According to mBEEF, AlAu2Ca in Pnma, orthorhombic (remark: doubtful: it includes the strain energy of another functional's geometry) has an E_form of -0.85 eV/atom.

According to DFT-r2SCAN, In8AuAg3 in Ibam, orthorhombic has an E_form of -0.08 eV/atom.

According to r2SCAN+SOC, Ga3Rh in P42/mnm, tetragonal (remark: doubtful: it includes the strain energy of another functional's geometry) has an E_form of -0.43 eV/atom. Experimentally, Ga3Rh (P42/mnm) has a formation enthalpy of -179.6 kJ/mol (powder, high-temperature direct synthesis calorimetry).

At the rMS-RPBEl level, In3Hg2Ag3Te2Se6 in P1, triclinic (remark: doubtful: it includes the strain energy of another functional's geometry) shows an E_form of -0.28 eV/atom.

At the PET-OMat-S (machine-learned potential) level, In3MgSr8Ba4 in I4mm, tetragonal shows an E_form of -0.18 eV/atom.

According to r2SCAN+SOC, Ir2Mo in I41/amd, tetragonal (remark: doubtful: it includes the strain energy of another functional's geometry) has an E_form of -0.28 eV/atom.

At the MACE-MPA-0 (machine-learned potential) level, AuV2 in C2/m, monoclinic shows an E_form of -0.02 eV/atom.

According to DFT-PBEsol, PdZrHfS6 in P1, triclinic has an E_form of -1.08 eV/atom.

At the DFT-r2SCAN level, Pt2B in Fddd, orthorhombic shows an E_form of -0.27 eV/atom.

According to DFT-r2SCAN, In4ZrSc5 in P4/mmm, tetragonal has an E_form of -0.45 eV/atom.

According to DFT-r2SCAN, Co3RhIrRu2 in Pm, monoclinic (remark: doubtful: it includes the strain energy of another functional's geometry) has an E_form of 0.09 eV/atom.

According to DFT-PBEsol, Ca2PN3 in Cmce has an E_form of -1.26 eV/atom.

According to SOGGA11, ordered AgAl0.5Ga0.5ClBr3 in P1, triclinic (remark: doubtful: it includes the strain energy of another functional's geometry) has an E_form of -0.90 eV/atom.

According to DFT-PBEsol, Ni3PtFe3Mn in P4mm, tetragonal has an E_form of -0.03 eV/atom.

At the SG4 level, Nb2TiSi6 in C222, orthorhombic shows an E_form of -0.76 eV/atom.

At the DFT-r2SCAN level, HgCdBeTe3 in Cm, monoclinic shows an E_form of -0.38 eV/atom.

According to DFT-HSE06, Bi2S2Se in Immm, orthorhombic has an E_form of -0.31 eV/atom.

According to r2SCAN+rVV10, ordered PbZr0.75Ti0.25O3 in Cm, monoclinic has an E_form of -2.73 eV/atom.

At the SevenNet-0 (machine-learned potential) level, YSeO3F in P21/m, monoclinic shows an E_form of -2.42 eV/atom.

According to SG4, Sc3AsS in P21/m, monoclinic has an E_form of -1.37 eV/atom.

According to LAK, germanium diselenide in P41212, tetragonal (remark: doubtful: it includes the strain energy of another functional's geometry) has an E_form of -0.22 eV/atom. In experiments on GeSe2 (phase not stated), the formation enthalpy is -0.322 eV/atom (single crystal, 298.15 K, mean of two discrepant calorimetric methods, uncertainty 12 kJ/mol, fluorine combustion).

According to DFT-r2SCAN, CuMnLi14O9 in P3, trigonal (remark: doubtful: the run may have ended in a false, metastable or unconverged electronic or spin state) has an E_form of -1.83 eV/atom.

At the PET-OMAD-S (machine-learned potential) level, AuPt2La2 in P4/mbm, tetragonal shows an E_form of -1.01 eV/atom.

According to BEEF-vdW, Ca3As2P in P-62m, hexagonal (remark: doubtful: it includes the strain energy of another functional's geometry) has an E_form of -1.10 eV/atom.